Calculated properties

| Formula | Symmetry | Case | Method | Remark | Result | lab value |
|---|---|---|---|---|---|---|
| Hf$_2$TlC MAX phase(10-10) surface | - | t$_{film}$ = 14.3 Å | r²SCAN+SOC | doubtful: it includes the strain energy of another functional's geometry | surface energy 2.44 J/m2 | - |
| bct tin | I4/mmm | - | GGA-PBEsol | - | volume 26.3 Å³/atom | volume 29.51 Å³/atom (diffraction) |
| Sr2Ni6Sn | C2/m | - | r²SCAN+rVV10 | - | calculated band gap 0.00 eV | - |
| MgCd$_2$ZnS$_4$ | I-4 | neutral antisite Zn on the Mg sublattice, 32-atom cell, μ$_i$ = μ$_i$(pure element) | r²SCAN+D4 | doubtful: it includes the strain energy of another functional's geometry | formation energy 1.44 eV | - |
| Ba3LaIn4 | P4/mmm | - | WC | - | calculated band gap 0.00 eV | - |
| Ir$_2$CoZn(11-20) surface | R3m | t$_{film}$ = 6.7 Å | r2SCAN meta-GGA | - | density of states within about 0.2 eV of the Fermi level 0.666 states/eV per atom; spin polarisation near the Fermi level -22.28 %; largest spin moment on one atom 2.176 μB | - |
| Sc$_4$AsTe$_3$(100) surface | I4/mmm | t$_{film}$ = 5.7 Å | r2SCAN meta-GGA | - | surface energy 0.36 J/m2 | - |
| Mn$_2$Cr$_3$AlSe$_8$ | R-3m | neutral antisite Mn on the Cr sublattice, 28-atom cell, μ$_i$ = μ$_i$(pure element) | SevenNet-0 (machine-learned potential) | - | formation energy 0.45 eV | - |